First-principles data

We ran PBE+D3(BJ) on fluorite CaF$_{2}$ (under uniaxial strain of +1.5% in the [110] direction) (remark: without LO-TO splitting) and found that its highest zone-center phonon is 320 cm⁻¹. Measurements on unstrained CaF2 (fluorite, Fm-3m) find a highest zone-centre phonon of 323 cm⁻¹ (single crystal, 300 K, Raman spectroscopy).
When ZrMoN$_{2}$ (zirconium molybdenum nitride) [P$\bar{3}$m1, no. 164] is calculated with PET-MAD-S 1.6 (machine-learned potential) (remark: without LO-TO splitting), the highest zone-center phonon is 514 cm⁻¹.
When ZrSe [P63/mmc] is calculated with r²SCAN (remark: without LO-TO splitting), the highest zone-center phonon is 219 cm⁻¹.
When Sr$_{2}$TiPbO$_{6}$ (strontium titanium lead oxide) [P4/mmm, no. 123] is calculated with r²SCAN (remark: without LO-TO splitting), the highest zone-center phonon is 774 cm⁻¹.
When cinnabar (HgS) [P3221] is calculated with revPBE+D3(BJ) (remark: without LO-TO splitting), the highest zone-center phonon is 312 cm⁻¹. When it is measured, the highest zone-centre phonon is 342 cm⁻¹ (Raman and infrared spectroscopy).
We ran SevenNet-l3i5 (machine-learned potential) on NiSi$_{2}$ (nickel silicide) [Fm$\bar{3}$m, no. 225] (remark: without LO-TO splitting) and found that its highest zone-center phonon is 274 cm⁻¹.
We ran MACE-MPA-0 (machine-learned potential) on intermetallic Fe$_{6}$PtPd$_{5}$ [P4/mmm, no. 123] (remark: without LO-TO splitting) and found that its highest zone-center phonon is 230 cm⁻¹.
We ran MACE-MPA-0 (machine-learned potential) on 2H-CuInO$_{2}$ (remark: without LO-TO splitting) and found that its highest zone-center phonon is 638 cm⁻¹. As measured, CuInO2 (3-layer polytype, R-3m) has a highest zone-centre phonon of 678 cm⁻¹ (powder, Raman).
When BeSO$_{4}$ [I$\bar{4}$, no. 82] (under uniaxial strain of -3% in the [110] direction, other dimensions fixed) is calculated with GGA-PBEsol (remark: without LO-TO splitting), the highest zone-center phonon is 1099 cm⁻¹.
When LiNbO3-type InFeO$_{3}$ is calculated with SevenNet-l3i5 (machine-learned potential) (remark: not the ground state; without LO-TO splitting), the highest zone-center phonon is 611 cm⁻¹.
We ran GGA-PBEsol on Sn$_{2}$CGe [Pmm2, no. 25] (remark: without LO-TO splitting) and found that its highest zone-center phonon is 611 cm⁻¹.
When a sheet of CoCl2 (+1.5% uniaxial strain along a shortest lattice vector) is calculated with GGA-PBEsol (remark: without LO-TO splitting), the highest zone-center phonon is 269 cm⁻¹.
When ordered CdSe$_{0.5}$Te$_{0.5}$ [P3m1, no. 156] (+2.25% (0001) biaxial strain, out-of-plane dimension fixed) is calculated with SevenNet-l3i5 (machine-learned potential) (remark: without LO-TO splitting), the highest zone-center phonon is 155 cm⁻¹.
We ran PET-OMat-S+D3(BJ) (machine-learned potential) on stannite Cu2CdSnSe4 [I-42m] (remark: without LO-TO splitting) and found that its highest zone-center phonon is 229 cm⁻¹.
When ScAlO3 [Pm-3m] is calculated with MACE-MPA-0 (machine-learned potential) (remark: without LO-TO splitting), the highest zone-center phonon is 845 cm⁻¹.
When tetragonal PbTiO$_{3}$ [P4mm, no. 99] (under uniaxial strain of +1.6% in the [110] direction) is calculated with PET-OMat-S+D3(BJ) (machine-learned potential) (remark: without LO-TO splitting), the highest zone-center phonon is 641 cm⁻¹. As measured, unstrained PbTiO3 (tetragonal perovskite, P4mm) has a highest zone-centre phonon of 626.8 cm⁻¹ (ceramic, 300 K, unpolarised Raman).
When YB$_{6}$ (yttrium boride) [Pm$\bar{3}$m, no. 221] (lattice parameters set to LaB$_{6}$ values) is calculated with PET-MAD-S 1.6 (machine-learned potential) (remark: without LO-TO splitting), the highest zone-center phonon is 1233 cm⁻¹.
When Pb7SnS4Se4 [Cmmm] is calculated with GGA-PBEsol (remark: without LO-TO splitting), the highest zone-center phonon is 214 cm⁻¹.
We ran PET-OMat-S (machine-learned potential) on CaZrCo10 [P6/mmm] (remark: without LO-TO splitting) and found that its highest zone-center phonon is 322 cm⁻¹.
When Ga4P2AsSb [P-42m] is calculated with GGA-PBEsol (remark: without LO-TO splitting), the highest zone-center phonon is 331 cm⁻¹.
We ran DFT-LDA on BiPS$_{4}$ [I$\bar{4}$, no. 82] (remark: without LO-TO splitting) and found that its highest zone-center phonon is 528 cm⁻¹.
When In$_{3}$SbSe$_{3}$Te$_{3}$ [Pm, no. 6] (lattice parameters set to Bi$_{3}$SbSe$_{3}$Te$_{3}$ values) is calculated with r²SCAN+rVV10 (remark: without LO-TO splitting), the highest zone-center phonon is 187 cm⁻¹.
We ran GGA-PBEsol on Ga$_{2}$S$_{2}$Te [I4$_{1}$md, no. 109] (+3.6% (001) biaxial strain, out-of-plane dimension fixed) (remark: without LO-TO splitting) and found that its highest zone-center phonon is 360 cm⁻¹.
We ran r²SCAN on rock-salt LiCl [Fm$\bar{3}$m, no. 225] ((001)-plane biaxial strain: -2%) (remark: without LO-TO splitting) and found that its highest zone-center phonon is 239 cm⁻¹. In experiments on LiCl (Fm-3m), the highest zone-centre phonon is 201 cm⁻¹ (film, far-infrared transmission).